First-principles data

CsRbPd$_2$Te$_4$ [P2/c, monoclinic] by r2SCAN+rVV10 => V/N 35.1 Å3/atom
CdCrS2 [I212121] by r²SCAN => largest site-resolved magnetic moment 3.36 Bohr magnetons, saturation magnetization 0.54 T, energetic preference for ferromagnetism over the lowest-lying alternative ordering 20 meV per magnetic atom
Ca$_4$NiO$_6$ [R$\bar{3}$c, rhombohedral], element: Ca by r2SCAN, harmonic => r2SCAN-calculated lowest optical vibrational frequency at Γ (minus sign for imaginary modes) 121 cm^-1, ω$_{max}$(Γ) (r2SCAN, no LO-TO splitting) 580 cm^-1, ω$_{min}$ at cell-doubling q-points (r2SCAN, negative if imaginary) 90 cm^-1, max. imag. phonon freq. (r2SCAN, listed as negative, 0 if none) 0 cm^-1, maximum phonon frequency (r2SCAN) 615 cm^-1, centre of gravity of the r²SCAN vibrational density of states 336 cm^-1
antiperovskite La$_3$InN by r²SCAN => E$_f$ -1.04 eV per atom
NaAgTe$_6$ [R$\bar{3}$m, rhombohedral] by r2SCAN+rVV10 => E$_f$ -0.08 eV per atom
Th$_3$OsIr$_2$Sn$_3$ [P$\bar{6}$2m, hexagonal] by GGA-PBEsol => room-temperature resistivity 55.2 μΩ-cm
Ba$_3$O$_2$(O$_2$) [I4/mmm, tetragonal] by r²SCAN => energy separation between the highest and second-highest valence bands at the VBM k-point 0.01 eV, smallest vertical gap to the next band up among states near the conduction band edge 0.91 eV, smallest separation ΔE$_{min}$ to the next band for near-edge hole states 0.00 eV
Lu3B2N3 [Cmmm] by r²SCAN => E$_f$ -1.60 eV per atom
Tl$_2$(C$_3$H$_6$)(B$_{12}$H$_{12}$) [R3, rhombohedral] by DD-r2SCANH with spin-orbit coupling => difference between the lowest direct and fundamental band gaps (E$_{dir}$ − E$_g$) in DD-r2SCANH 0.23 eV
RbBiS$_2$ [R$\bar{3}$m, rhombohedral] by HSE => calculated electronic band gap 1.99 eV [measured: band gap = 1.36 eV (300 K, thermal gap)]
MgCl$_2$ [P$\bar{3}$1m, trigonal], gap: HSE06, wavelength: 589, thickness: 500 by an independent-particle absorption spectrum (r2SCAN, shifted to HSE06's gap) => calculated absorption onset offset E$_{onset}$ − E$_g$ 0.23 eV, spread in the absorption edge across light polarizations 0.29 eV, absorption coefficient at 589 nm 0.00 per μm, maximum theoretical power conversion efficiency (PCE) of a solar absorber layer 500 nm thick 0.0 %, refractive index at 589 nm 1.77, Δn at 589 nm 0.007 [measured: MgCl2 (hexagonal): refractive index = 1.59 (at 589 nm, lower of two listed values)]
LiBF4 [Pmn21] by a learned potential, harmonic, on a structure that the potential relaxed and DFT didn't => MLIP-predicted lowest ω$_{opt}$(Γ) (< 0 if imaginary) 87 cm^-1, ω$_{max}$(Γ) (MLIP, no LO-TO splitting) 1159 cm^-1, phonon ω$_{min}$ over cell-doubling q (ML potential, < 0 if imaginary) 75 cm^-1, largest imaginary phonon frequency from a machine-learning potential (given as negative, 0 if none) 0 cm^-1, highest phonon wavenumber calculated with a machine-learning force field 1251 cm^-1, MLIP-predicted mean phonon wavenumber 452 cm^-1
LiGeBS$_4$ [I$\bar{4}$, tetragonal] by DD-r2SCANH with spin-orbit coupling => difference between the lowest direct and fundamental band gaps (E$_{dir}$ − E$_g$) in DD-r2SCANH 0.16 eV
Zr3O3N2 [Cmcm] by HSE => calculated direct band gap 4.21 eV
KAcO2 [R-3m] by r2SCAN+rVV10 => net spin moment 0.00 Bohr magnetons per atom
K$_2$CoCuH$_6$ [I4/mmm, tetragonal] by r²SCAN => E$_f$ -0.08 eV per atom
RbAuI$_2$Br$_2$ [P2$_1$/c, monoclinic] by r2SCAN+rVV10 => calculated density 5.40 g/cm³, energy relative to the most stable decomposition products -8 meV atom⁻¹, cohesive energy 2.51 eV per atom
RbBa$_3$Ge$_4$ [Pmm2, orthorhombic] by r²SCAN => calculated electronic band gap 0.00 eV
LiCaSb [P$\bar{6}$2m, hexagonal] by r2SCAN, without spin-orbit coupling => electron effective mass 0.34 mₑ
Pb$_2$HgBr$_6$ [C2/m, monoclinic] by r2SCAN, averaged at 300 K => ⟨m$_h$*⟩ 1.70 mₑ
ScGaS$_2$ [R$\bar{3}$m, rhombohedral] by HSE => calculated electronic band gap 0.87 eV
NaPd$_2$H$_2$ [I4/mmm, tetragonal] by r²SCAN => calculated density 5.87 g/cm³, electronic DOS g(E$_F$) 0.172 per eV per atom
BiSbS2I2 [Pm] by r²SCAN => net spin moment 0.00 Bohr magnetons per atom
PbGeBr$_2$Cl$_2$ [P1, triclinic] by rev-vdW-DF2 => E$_f$ -0.92 eV per atom
Hg$_3$TiGeF$_{10}$ [P2$_1$, monoclinic] by r²SCAN => V/N 16.9 Å3/atom
NaIO$_2$F$_2$ [Cmcm, orthorhombic] by r²SCAN => static k value 7.4
PbHgO$_2$ [R$\bar{3}$m, rhombohedral] by r²SCAN => static k value 38.3
GeSe [Cmcm, orthorhombic] by r2SCAN+rVV10 => calculated electronic band gap 0.51 eV [measured: GeSe (Pnma): band gap = 1.08 eV (indirect)]
ThNi$_2$Si$_2$ [I4/mmm, tetragonal] by r²SCAN => fraction of incident solar radiation absorbed by a flat surface 45 %, negative of the ratio of the real to the imaginary part of the permittivity at 633 nm 0.06, reflectance at 633 nm 51 %, reflectance contrast between polarisations at 633 nm 16 points, intermediate principal plasma energy normalized to the largest 1
Si$_7$AsH$_7$ [P1, triclinic] by r2SCAN+rVV10 => energy relative to the most stable decomposition products 41 meV atom⁻¹
CsKMo$_2$S$_6$ [P1, triclinic] by r2SCAN, of the electrons alone => n 2.341, Δn 0.921
samarium silver tin sulfide Sm3AgSnS7 [P6_3] by r²SCAN => E$_f$ -1.64 eV per atom